First-principles data

[DFT (PBEsol)] Bi2Pb5OSe (space group P4/mmm): volume = 29 Å³ per atom
[HSEsol] Cu3Co2 (space group R-3m): computed band gap = 0.0 eV
[HSE06 hybrid DFT] MoSrS3 (space group Pm-3m), P = 4.5 GPa: density of states within about 0.2 eV of the Fermi level = 0.406 states/eV per atom
[optB86b-vdW] SnZnAg2Se2Te2 (space group C2): computed band gap = 0.0 eV
[SevenNet-l3i5 (machine-learned potential)] Zn4FeZr5 (space group P4/mmm) (remark: doubtful: it relaxed to a cell whose proportions differ from the given one's by over 8%): elastic constant C11 = 146.8 GPa, elastic constant C12 = 107.7 GPa, elastic constant C13 = 110.8 GPa, elastic constant C33 = 133.6 GPa, elastic constant C44 = -82.55 GPa
[PET-OMat-S (machine-learned potential)] VZrPt2S8 (space group P3m1) (remark: doubtful: it includes the strain energy of another functional's geometry): energy of formation = -0.7 eV per atom
[r2SCAN meta-GGA] Al2AuSrGe (space group I4mm), P = 1 GPa: volume = 21 Å³ per atom
[DFT-LDA] PdNiCo2 (space group P4/nmm): longitudinal speed of sound in a polycrystal = 6.143 km/s, transverse speed of sound in a polycrystal = 3.252 km/s, elastic Debye temperature = 484.0 K
[DFT (PBEsol)] Pd8Al (space group I4/mmm): density of states within about 0.2 eV of the Fermi level = 1.073 states/eV per atom
[r2SCAN meta-GGA] AlMn2TaB4 (space group Pmmm): energy of formation = -0.5 eV per atom
[WC] PdCo3Te8 (space group C2/m) (remark: doubtful: it includes the strain energy of another functional's geometry): energy of formation = -0.1 eV per atom
[AM05] PbAg2SiO4 (space group I-4): computed smallest direct gap = 1.723 eV
[r2SCAN meta-GGA] Cd2BeMgTe4 (space group P3m1): elastic Debye temperature = 183.9 K
[DFT (PBEsol)] HgBH5 (space group C2/c): volume = 10 Å³ per atom
[HSE06 hybrid DFT] ilmenite-type ZnGeO3 (space group R-3): lattice constant a = 4.968 Å, lattice constant c = 13.92 Å, density = 6.229 g/cm³, mean distance to the nearest neighbour = 1.895 Å, shortest distance from Zn to its first shell of neighbours = 2.003 Å, longest distance from Zn to its first shell of neighbours = 2.003 Å [measured: a = 4.957, c = 13.86 Å (ilmenite type, high-pressure phase)]
[r2SCAN meta-GGA] Au2Ag2Sn3 (space group Amm2), on the lattice of Ni2Ag2Sn3: density of states within about 0.2 eV of the Fermi level = 0.315 states/eV per atom
[r2SCAN meta-GGA] FeRu2Ti3 (space group P4/mmm): density of states within about 0.2 eV of the Fermi level = 0.235 states/eV per atom
[HSE06+D3] MoWSe4 (space group Amm2): density = 8.139 g/cm³, mean distance to the nearest neighbour = 2.510 Å, lattice constant a = 13.14 Å, lattice constant b = 6.537 Å, lattice constant c = 11.32 Å
[Stillinger-Weber (force field)] HgCd3S4 (space group Amm2), biaxially strained by +0.75% in the (010) plane: volume = 28 Å³ per atom
[MS-PBEl] Ce2O3 (space group P-3m1): net moment = 0.4 μB per atom
[PET-OMat-S (machine-learned potential)] HfSc2As3 (space group I4/mmm): volume = 20 Å³ per atom
[DFT (PBEsol)] Ag2NiY3 (space group P4/mmm): bulk modulus = 80 GPa
[TASK] Li3N (space group P6/mmm): mean electron mass = 0.34 electron masses
[DFT-LDA] Al5CuCo4 (space group R-3m): density of states within about 0.2 eV of the Fermi level = 0.537 states/eV per atom
[r2SCAN meta-GGA] L11 CuPt, +1.6% biaxial strain parallel to (10-10), zero out-of-plane strain (remark: doubtful): energy relative to the unstrained cell = 9.825 meV/atom
[DFT (PBEsol)] Al5NiCoTa (space group Pmm2): elastic Debye temperature = 491.9 K
[LAK] Hf6Sc2AsP3 (space group Amm2) (remark: doubtful: it includes the strain energy of another functional's geometry): energy of formation = -0.8 eV per atom
[GAM] In8CoY2 (space group P4/mmm): energy of formation = -0.2 eV per atom
[vdW-DF-cx] Fe2WNb3 (space group P4/mmm), ferromagnetic configuration (remark: doubtful: it includes the strain energy of another functional's geometry): energy of formation = 0.0 eV per atom
[r2SCAN+D3(BJ)] Sb3AsS3 (space group R-3m), biaxially strained by -0.75% in the (0001) plane: density of states within about 0.4 eV of the Fermi level = 0.101 states/eV per atom, energy relative to the unstrained cell = 0.924 meV/atom, mean in-plane stress, positive in tension = -0.758 GPa
[PET-OMat-S+D3(BJ) (machine-learned potential)] Sb2O3 (space group P21/m), P = 8 GPa: volume = 14 Å³ per atom [measured: Sb2O3 (Fd-3m) at ambient pressure: volume = 17.10 Å³/atom (diffraction)]
[HSE06 hybrid DFT] Hf2TiMo9 (space group Immm): density of states within about 0.4 eV of the Fermi level = 0.503 states/eV per atom